RbAgO (space group P4/nmm), lattice fixed to that of RbKO by HSE06 hybrid DFT → theoretical smallest direct gap 1.879 eV
KYSn2O6 (space group Amm2), starting from the monoclinic Cm structure by HSE06@PBE → theoretical smallest direct gap 3.983 eV
LiZn5O3F5 (space group R3m) by HSE06@PBE → theoretical smallest direct gap 3.799 eV
zinc-blende BP (space group F-43m), -1% uniaxial strain along [110] by PBE+D3 (remark: doubtful) → theoretical smallest direct gap 3.259 eV [measured: BP (F-43m): smallest direct gap 4.25 eV (film, photo- and electroreflectance)]